Calculated properties

[r²SCAN] SrNi2As2 in P4/nmm: V/N = 17.2 Å^3/atom
[r2SCAN+rVV10] CdP15 in P-1: V/N = 20.1 Å^3/atom
[r²SCAN] Sr2PtAmO6 in P2_1/c: V/N = 13.9 Å^3/atom
[r2SCAN+rVV10] Ba2SrCa3Te6 in C2/m: V/N = 36.4 Å^3/atom
[r²SCAN] Sc2Ir5InSi2 in P4/mbm: V/N = 15.7 Å^3/atom
[r²SCAN] Y4Cu2ZnGa in R-3m: V/N = 21.9 Å^3/atom
[r²SCAN] Pd4AgAu5 in P4/mmm: V/N = 16.5 Å^3/atom
[r2SCAN+rVV10] Ga2SnBi2 in P4/mbm: V/N = 26.7 Å^3/atom
[r²SCAN] Pd3ZnSb in P2_1/m: V/N = 16.0 Å^3/atom
[r²SCAN] TlPuV2O8 in C2/m: V/N = 18.0 Å^3/atom
[r2SCAN+rVV10] Tl4La3PuS8 in R-3m: V/N = 28.4 Å^3/atom
[r2SCAN+rVV10] C9H10ClN3O in P-1: V/N = 9.1 Å^3/atom [experiment: volume = 9.92 Å³/atom (293 K, diffraction)]
[r²SCAN] Ti3Ni4P4 in Immm: V/N = 12.3 Å^3/atom
[r²SCAN] La2ScRhPd2Sn3 in Amm2: V/N = 22.4 Å^3/atom
[r²SCAN] Ba2Ag5Zn5 in Pmmm: V/N = 21.3 Å^3/atom
[r²SCAN] pentanickel tetraphosphide in P6_3mc: V/N = 11.9 Å^3/atom [experiment: volume = 12.20 Å³/atom (293 K, diffraction)]
[r²SCAN] Hf3TaC2As2 in P3m1: V/N = 15.3 Å^3/atom
[r2SCAN+rVV10] RbLiYI5 in C2/c: V/N = 42.2 Å^3/atom
[r2SCAN+rVV10] Cs3CaCe2S6 in C2/m: V/N = 30.3 Å^3/atom
[r2SCAN+rVV10] Fr3LaCl6 in P4_2/m: V/N = 36.3 Å^3/atom
[r2SCAN+rVV10] Sr2PdAs2 in C2/m: V/N = 25.5 Å^3/atom
[r²SCAN] PaCoPN in P4/nmm: V/N = 14.2 Å^3/atom
[r2SCAN+rVV10] C6H10N2O4 in Ibam: V/N = 7.7 Å^3/atom [experiment: volume = 8.17 Å³/atom (293 K, diffraction)]
[r²SCAN] Ag2NiGeS4 in P1: V/N = 20.8 Å^3/atom